First-principles data

Al₂Ag₂La in No. 139, under uniaxial strain of +1% in the [110] direction
functional: DFT-HSE06
calculated band gap: 0.00 eV

AuCa₄ in No. 221
functional: HISS
volume: 40.5 Å³/atom

Rb2TeO2F4 in I4/m, -0.8% uniaxial strain along [001]
functional: DFT-HSE06
calculated band gap: 5.33 eV

Ti3Cu3SiGe2 in P-62m
functional: optPBE-vdW
density of states within about 0.2 eV of the Fermi level: 0.837 states/eV per atom

FeB-type TiSi in Pnma, +0.5% biaxial strain in the (001) plane
functional: DFT-PBEsol
resistivity at 300 K: 20.1 μΩ cm
experimental value: unstrained TiSi (Pnma): resistivity = 60 μΩ cm (300 K)

Al₂Sr₃O₆ in No. 139
functional: MACE-MPA-0 (machine-learned potential)
lowest optical phonon at the zone centre (negative if imaginary): 97.40 cm⁻¹

CuPbAsO4 in P-1, +0.75% biaxial strain in the (001) plane
functional: DFT-r2SCAN
remark: doubtful: a label or description may not fit the structure that was computed
volume: 15.5 Å³/atom

CrCuO₂ in No. 63, pressure: 3 GPa
functional: DFT-HSE06
magnetic moment: 0.00 μB/atom